DFT results

compound; symmetry; method; result; lab value
FeB-type hafnium monosilicide; -; GGA-PBEsol; "unit-cell edge length a 6.825 Å; b-axis length 3.758 Å; length of lattice vector c 5.202 Å"; a = 6.889, b = 3.772, c = 5.223 Å (diffraction, on the paper's own axes)
Li₂TiGeO₅; P4/nmm, no. 129; BLYP; "unit-cell edge length a 6.704 Å; length of lattice vector c 4.579 Å"; a = 6.611, c = 4.437 Å (X-ray powder diffraction)
indium trifluoride; R3̄c, no. 167; vdW-DF3-opt2; "unit-cell edge length a 5.205 Å; length of lattice vector c 14.746 Å"; a = 5.41, c = 14.377 Å (diffraction)
aluminium bromide; P2₁/c, no. 14; r2SCAN+D3; "unit-cell edge length a 7.478 Å; b-axis length 6.952 Å; length of lattice vector c 10.146 Å; β 96.86 degrees"; -
CsNbB₂O₆; Pmn2₁, no. 31; PBE0; "unit-cell edge length a 7.560 Å; b-axis length 4.026 Å; length of lattice vector c 9.780 Å"; a = 7.527, b = 3.988, c = 9.717 Å (diffraction, on the paper's own axes)
TaMn₂; P6₃/mmc, no. 194; revTPSS; "unit-cell edge length a 4.763 Å; length of lattice vector c 7.852 Å"; a = 4.86, c = 7.94 Å (MgZn2 type (C14))
MnSn2; I4/mcm; BLYP; "unit-cell edge length a 6.880 Å; length of lattice vector c 5.676 Å"; a = 6.66 Å (tI12)
CaTa2O6; Pnma; PBE+D3; "unit-cell edge length a 11.124 Å; b-axis length 7.523 Å; length of lattice vector c 5.364 Å"; a = 11.068, b = 7.505, c = 5.378 Å (diffraction, on the paper's own axes)
trithorium tetranitride; R3̄m, no. 166; r2SCAN-L; "unit-cell edge length a 3.876 Å; length of lattice vector c 27.471 Å"; a = 3.87, c = 27.39 Å (hexagonal)
Ga4SnS7; Pc; vdW-DF2; "unit-cell edge length a 7.558 Å; b-axis length 6.600 Å; length of lattice vector c 12.910 Å; β 106.31 degrees"; a = 7.269, b = 6.361, c = 12.408 Å (293 K, X-ray diffraction, on the paper's own axes)
Ag2PdO2; Immm; r2SCAN+D4; "unit-cell edge length a 2.996 Å; b-axis length 4.546 Å; length of lattice vector c 9.856 Å"; a = 3.008, b = 4.555, c = 9.898 Å (diffraction, on the paper's own axes)
orthorhombic bismuth orthoniobate; -; HSE06+D3; "unit-cell edge length a 5.637 Å; b-axis length 11.589 Å; length of lattice vector c 4.951 Å"; a = 5.683, b = 11.717, c = 4.985 Å (diffraction, on the paper's own axes)
Sm-211 (BaSm₂CuO₅); -; r2SCAN+U; "unit-cell edge length a 12.379 Å; b-axis length 5.760 Å; length of lattice vector c 7.295 Å"; a = 12.405, b = 5.744, c = 7.283 Å (diffraction, on the paper's own axes)
Sc₅Si₃; P6₃/mcm, no. 193; HSE; "unit-cell edge length a 7.872 Å; length of lattice vector c 5.826 Å"; a = 7.861, c = 5.812 Å (Mn5Si3 type)
zinc-blende gallium(III) antimonide; -; GGA-PBEsol; unit-cell edge length a 6.111 Å; a = 6.095 Å (diamond-like)
L12 NbRh₃; -; revPBE; unit-cell edge length a 3.907 Å; a = 3.865 Å (diffraction)